{"formula": "defect chalcopyrite MnGa2Se4", "case": "+0.5% uniaxial strain along [001]", "xc": "TPSS", "cell volume per atom [Å3/atom]": 25, "measured": "unstrained MnGa2Se4 (I-4): volume = 24.76 Å³/atom (diffraction)"}